Simulation summary

| crystal | space group | case | expt. | method | remark | result |
|---|---|---|---|---|---|---|
| GeHfN8Si4 | R3m, no. 160 | biaxial ε_∥ = -3%, (10-10) plane | - | LDA | - | calculated smallest direct gap 1.299 eV |
| Fe6Ni5Pt | P4/mmm, no. 123 | under uniaxial strain of -1.6% in the [110] direction | - | PBE | - | lattice constant a 2.563 Å; lattice constant c 21.55 Å; density 9.665 g/cm³; mean distance to the nearest neighbour 2.512 Å; shortest distance from Ni to its first shell of neighbours 2.506 Å; longest distance from Ni to its first shell of neighbours 2.563 Å |
| NTi | - | - | bulk modulus 325 GPa (cubic) | SevenNet-l3i5 (machine-learned potential) | - | bulk modulus 290 GPa |
| ClGa2P | P-6m2, no. 187 | - | - | rev-vdW-DF2 | - | volume 28.9 Å³/atom |
| K2TeOF4 | Cmcm | at 10 GPa | K2TeOF4 (Cmcm) at ambient pressure: volume 17.95 Å³/atom (diffraction) | PBEsol | - | volume 13.9 Å³/atom |
| defect chalcopyrite CdGa2S4 | I-4 | -1.5% uniaxial strain along [100] | unstrained CdGa2S4 (I-4): volume 22.37 Å³/atom (diffraction) | PBEsol | - | volume 22.2 Å³/atom |
| Zr4GeSi7 | C2 | - | - | PBEsol | - | calculated band gap 0.00 eV |
| CaMnN2 | P63/mmc, no. 194 | ferromagnetic | - | LDA | - | density of states within about 0.4 eV of the Fermi level 0.280 states/eV per atom; spin polarisation near the Fermi level 5.18 %; largest spin moment on one atom 2.610 μB |
| N2OZr2 | I4/mmm, no. 139 | - | - | PBEsol | - | static dielectric constant 14.8 |
| GeS6TaV | - | isolated sheet | - | HSE06 | - | electron affinity 5.33 eV |
| O6Sr2TiZr | Fm-3m, no. 225 | - | - | rigid-ion Morse (force field) | - | energy relative to the I4/m structure 1.20 meV/atom |
| GaO3Sc | C2/m, no. 12 | in the InGaO3 lattice | - | PBEsol | - | mean distance to the nearest neighbour 1.913 Å; mean distance from the Sc site to its 6 nearest neighbours 2.150 Å |
| LaS3Y | P3m1, no. 156 | under uniaxial strain of +1% in the [11-20] direction | - | PBEsol | - | energy relative to the unstrained cell 0.195 meV/atom; uniaxial stress, positive in tension 0.277 GPa |
| KLaSi4 | Pmmm, no. 47 | - | - | MACE-MPA-0 (machine-learned potential) | - | formation energy -0.21 eV/atom |
| Br2CoO2Ti | - | isolated sheet, uniaxial strain ε_yy = +1%, y in-plane and ⊥ shortest lattice vector | - | PBEsol | doubtful | work function 5.75 eV |
| W2MoO9 | Cmmm | +0.75% biaxial strain in the (001) plane | - | HSE06@PBE | - | calculated band gap 1.82 eV |